Computed values

When monoclinic Zn3N2 (space group C2/m) is calculated with optB86b-vdW, the density of states within about 0.4 eV of the Fermi energy is 0.034 states/eV per atom.

When tetragonal zircon BiVO4 (space group I41/amd) (+0.8% biaxial strain in the (001) plane) is calculated with MACE-MPA-0 (machine-learned potential), the atomic volume is 15.0 Å³/atom. In experiments on unstrained BiVO4 (I41/amd), the volume is 14.63 Å³/atom (diffraction).

When tetragonal BaAg2Br8 (space group I422) (uniaxial strain ∥ [110]: +2%, transverse dimensions constant) is calculated with PET-MAD-S 1.6 (machine-learned potential) (remark: doubtful: it relaxed to a cell whose proportions differ from the given one's by over 8%; without LO-TO splitting), the highest phonon wavenumber at q = 0 (without LO–TO splitting) is 247 1/cm.

We ran LDA on hexagonal Hf2S (space group P63/mmc) ((10-10) biaxial strain, ε = +2.4%) and found that its E_strain is 17.06 meV/atom and its mean biaxial stress (tension positive) is 6.192 GPa.

We ran optB88-vdW on tetragonal Pt4Se3S (space group I-42m) and found that its highest Γ-point phonon frequency of the simulation cell is 361.8 1/cm and its E_mix (ref. PtS and PtSe, both P42/mmc) is 16.61 meV/atom.

When rhombohedral InGa2AlAs4 (space group R3m) (keeping the InGa2AlP4 lattice) is calculated with PBEsol (remark: doubtful), the average high-frequency dielectric constant is 11.50 and the orientationally averaged refractive index in the long-wavelength limit is 3.391.

When tetragonal SnTe3 (space group P4/mmm) is calculated with PET-OMat-S (machine-learned potential), the softest optical mode frequency at q = 0 (negative if unstable) is -41.30 1/cm.

We ran r²SCAN on monoclinic Al2Se3 (space group Cc) and found that its atomic volume is 25.4 Å³/atom. As measured, it has a volume of 24.63 Å³/atom (diffraction).

When rhombohedral MgHgZn2S4 (space group R3m) ((0001) biaxial strain, ε = -2.4%) is calculated with PBEsol, the E_strain is 9.072 meV/atom and the mean biaxial stress (tension positive) is -2.872 GPa.

We ran HSE06 on monoclinic MgMn2O3 (space group C2/m) and found that its net spin moment is 0.00 μB per atom.

When cubic Cs2NaAlF6 (space group Fm-3m) is calculated with RS-DDH, the calculated VBM–CBM gap is 11.86 eV.

We ran r²SCAN on tetragonal VReAs (space group P4/nmm) and found that its unit cell dimension a is 3.944 Å, its density ρ is 11.11 g cm⁻³, its average nearest-neighbor distance is 2.534 Å and its Re–neighbour distance averaged over the 9 closest atoms is 2.648 Å.